tetragonal Nb4Ta3Ti (space group P4/mmm) by DFT-PBEsol (remark: without LO-TO splitting) => highest-frequency Γ mode without LO–TO splitting 212 cm-1
Sr2AlNbO6 (space group Fm-3m), +2% biaxial strain in the (111) plane by DFT-PBEsol (remark: without LO-TO splitting) => highest-frequency Γ mode without LO–TO splitting 804 cm-1
trigonal silver dicyanamide, +3% uniaxial strain along [1-100] by DFT-PBEsol (remark: without LO-TO splitting) => highest-frequency Γ mode without LO–TO splitting 2375 cm-1
monoclinic Zn2CdMgS4 (space group Cm), +1.6% biaxial strain in the (001) plane by DFT-PBEsol (remark: without LO-TO splitting) => highest-frequency Γ mode without LO–TO splitting 341 cm-1
rhombohedral MgZn (space group R-3m) by DFT-PBEsol (remark: without LO-TO splitting) => highest-frequency Γ mode without LO–TO splitting 251 cm-1
trigonal Co2CaO6 (space group P-31m), +2.25% uniaxial strain along [11-20], other dimensions held by PET-OMat-S (machine-learned potential) (remark: without LO-TO splitting) => highest-frequency Γ mode without LO–TO splitting 622 cm-1
tetragonal CaSrF4 (space group P4/mmm) by DFT-PBEsol (remark: without LO-TO splitting) => highest-frequency Γ mode without LO–TO splitting 372 cm-1
rhombohedral Bi4In4HgSe (space group R3m) by DFT-r2SCAN (remark: without LO-TO splitting) => highest-frequency Γ mode without LO–TO splitting 194 cm-1
trigonal Zr2Hf2S3Se5 (space group P3m1), +3% biaxial strain in the (0001) plane by rVV10 (remark: without LO-TO splitting) => highest-frequency Γ mode without LO–TO splitting 285 cm-1
lime (calcium oxide), +2% biaxial strain in the (110) plane by DFT-r2SCAN (remark: without LO-TO splitting) => highest-frequency Γ mode without LO–TO splitting 284 cm-1 [measured: unstrained CaO (Fm-3m): highest zone-centre phonon = 295 cm⁻¹ (infrared dielectric response)]
rhombohedral AlAg2Ba (space group R-3m) by DFT (LDA) (remark: without LO-TO splitting) => highest-frequency Γ mode without LO–TO splitting 277 cm-1
Mg3Zn2O5 (space group C2/m), -1.5% biaxial strain in the (010) plane by MACE-MPA-0 (machine-learned potential) (remark: without LO-TO splitting) => highest-frequency Γ mode without LO–TO splitting 536 cm-1
cubic Ni4PdFe (space group F-43m) by DFT-HSE06 (remark: doubtful: the run may have ended in a false, metastable or unconverged electronic or spin state; without LO-TO splitting) => highest-frequency Γ mode without LO–TO splitting 397 cm-1
BaSiSe3 (space group C2/m) by r2SCAN+D4 (remark: without LO-TO splitting) => highest-frequency Γ mode without LO–TO splitting 472 cm-1
monoclinic SnCdS2 (space group C2/m) by CHGNet 0.3.0 (machine-learned potential) (remark: without LO-TO splitting) => highest-frequency Γ mode without LO–TO splitting 205 cm-1
hexagonal BiAl2Ni3 (space group P-6m2) by DFT-r2SCAN (remark: without LO-TO splitting) => highest-frequency Γ mode without LO–TO splitting 311 cm-1